Benchmark for C6H6CaCl2N2O (Pc)

### Volume
| source | value | notes |
|---|---|---|
| r²SCAN+rVV10 | 12.98 Å³/atom | calculated |
| expt. | 13.49 Å³/atom | 293 K, diffraction |